r2SCAN+D3(BJ) predicts that bismuth sulfide chloride (P3m1) has a calculated band gap of 1.9 eV. Measurements on BiSCl (Pnma) find a band gap of 1.89 eV (experimental value quoted from Springer Materials).

MACE-MPA-0 (machine-learned potential) gives HfAuCuAl (F-43m) a G_VRH of 31.51 GPa, a VRH Young's modulus of 87.62 GPa, a second-order elastic constant C11 of 150.3 GPa, a second-order elastic constant C12 of 124.8 GPa, a second-order elastic constant C44 of 56.81 GPa and a ν_VRH of 0.391.

PET-MAD-S 1.6 (machine-learned potential) predicts that monoclinic Cu2SiS3 (+3.6% uniaxial strain along [001]) has an E_strain of 6.887 meV atom⁻¹ and a uniaxial stress σ (positive in tension) of 3.562 GPa.

mBJ predicts that potassium azide (R-3m) has a calculated band gap of 6.0 eV.

PET-MAD-S 1.6 (machine-learned potential) gives Be3Zn3S5Se (P3m1) (+2% biaxial strain in the (0001) plane, other dimensions held) an E_strain of 7.949 meV atom⁻¹ and a mean biaxial stress (tension positive) of 3.504 GPa.

PBEsol+U predicts that EuNiZnAl2 (Fmm2) has an average DOS within approximately ±0.4 eV of the Fermi level of 0.658 states/eV per atom, a spin polarisation of the electronic states near the Fermi level of 9.32 % and a largest on-site spin moment of 6.691 μB.

r2SCAN gives TiZrTa2Si2 (I4mm) (remark: without LO-TO splitting) a top zone-centre optical mode of 392 cm-1.

vdW-DF3-opt2 predicts that Mg2SCl2 (P-3m1) has a calculated minimum vertical band gap of 4.082 eV.

HSE06 gives V3Al (Pm-3n) a cell volume per atom of 14 Å^3/atom.

r2SCAN gives Rb2LiIrBr6 (P-3m1) (+2.4% biaxial strain in the (11-20) plane, other dimensions held) an E_strain of 2.947 meV atom⁻¹ and a mean biaxial stress (tension positive) of 0.597 GPa.

AM05+SOC gives dicobalt boride (I4/mcm) (+0.8% biaxial strain in the (001) plane) a net spin moment of 0.6 μB per atom. In experiments on unstrained Co2B (Al2Cu type, I4/mcm), the saturation moment per atom is 0.507 μB (bulk magnetic measurements).

EAM (force field) gives ZrTiTa4Mo6 (C2/m) (at 2.5 GPa) a lowest zone-center optical phonon frequency (negative if imaginary) of 82.82 cm-1.

HISS gives Si6GeCSn4 (C2) (-1.2% biaxial strain in the (001) plane) (remark: doubtful) a calculated minimum vertical band gap of 0.357 eV.

PET-OMat-S (machine-learned potential) gives manganese germanium nitride (P63/mmc) a second-order elastic constant C44 of 123.4 GPa, a ν_VRH of 0.218, a longitudinal sound speed in the polycrystalline material of 6.942 km/s, a transverse acoustic velocity v_T in polycrystalline form of 4.169 km/s and a Θ_D (elastic) of 619.8 K.

HSE12 predicts that Ta3Ga2B2 (Immm) has an average DOS within approximately ±0.4 eV of the Fermi level of 0.279 states/eV per atom.

PBEsol predicts that Rh10SnPb (C2/m) (+1% uniaxial strain along [100]) has a cell volume per atom of 15 Å^3/atom.

PBEsol gives titania(B) (+2.25% shear strain between [001] and [010]) (remark: without LO-TO splitting) a top zone-centre optical mode of 835 cm-1. In experiments on TiO2 (C2/m), the highest zone-centre phonon is 857 cm⁻¹ (nanostructure, Raman spectroscopy).

WC predicts that VRu2Zn (P4/mmm) (at 16 GPa) has a calculated band gap of 0.0 eV.

r2SCAN+rVV10 predicts that CsHI2 (C2/c) has a CBM effective mass of 0.41 m₀.

MACE-MPA-0 (machine-learned potential) gives Sc3As2S (P-3m1) a second-order elastic constant C44 of 74.45 GPa, a ν_VRH of 0.211, a longitudinal sound speed in the polycrystalline material of 6.079 km/s, a transverse acoustic velocity v_T in polycrystalline form of 3.680 km/s and a Θ_D (elastic) of 448.3 K.

r2SCAN predicts that BaCaMgTe3 (Cmcm) (+3% biaxial strain in the (100) plane, other dimensions held) has a mean nearest-neighbour distance of 3.002 angstrom, a shortest Ba–X distance (X in the first shell) of 3.620 angstrom and a d_max from Ba to its first coordination shell of 3.637 angstrom.

r2SCAN+rVV10 predicts that Cd5S2Se2Te (R3m) has a calculated band gap of 0.3 eV.

PET-OMAD-S (machine-learned potential) predicts that TaNbAsSb (Pmm2) has a G_VRH of 72.79 GPa, a VRH Young's modulus of 188.6 GPa, a ν_VRH of 0.295, a longitudinal sound speed in the polycrystalline material of 4.933 km/s, a transverse acoustic velocity v_T in polycrystalline form of 2.659 km/s and a Θ_D (elastic) of 331.4 K.

PBEsol gives Cs2CaCl4 (I4/mmm) a direction-averaged optical dielectric constant of 2.658, a directionally averaged long-wavelength refractive index of 1.630 and a refractive index difference n_e − n_o of 0.003.

PBEsol on HSE06 bands + SOC gives BeCdSeTe (Pmm2) (+1% uniaxial strain along [001]) a directionally averaged electron mobility at room temperature of 477.0 cm²/Vs, an electron mobility along the stress direction at room temperature of 484.9 cm²/Vs, an average electron mobility perpendicular to the stress at room temperature of 473.1 cm²/Vs, a μ_h (300 K, directional average) of 122.6 cm²/Vs, a hole mobility along the stress direction at room temperature of 86.61 cm²/Vs and a 300 K mobility of holes averaged over directions perpendicular to the stress of 140.6 cm²/Vs.

SOGGA gives V3GaO6 (R3) a net spin moment of 0.6 μB per atom.

PET-OMat-S (machine-learned potential) predicts that Pb3CdSnS5 (R3m) (-1% uniaxial strain along [0001]) has a cell volume per atom of 25 Å^3/atom.

PBEsol predicts that MgCdZn3Se5 (Imm2) has a bulk modulus B_0 of 58 GPa.

HSE06 gives Sc3InN4 (Cmmm) (+3% biaxial strain in the (001) plane) a calculated band gap of 1.7 eV.

vdW-DF3-opt2 gives Al3NPAs (Imm2) (-3% biaxial strain in the (001) plane, other dimensions held) an E_strain of 24.96 meV atom⁻¹ and a mean biaxial stress (tension positive) of -8.138 GPa.

MACE-MPA-0 (machine-learned potential) gives SnSi7 (R3) (+4.5% biaxial strain in the (0001) plane) a cell volume per atom of 21 Å^3/atom.

MS0 predicts that Cs2NaAlBr3F3 (Fmm2) (remark: doubtful) has a reciprocal of the direction-averaged inverse hole effective mass of 1.142 m₀.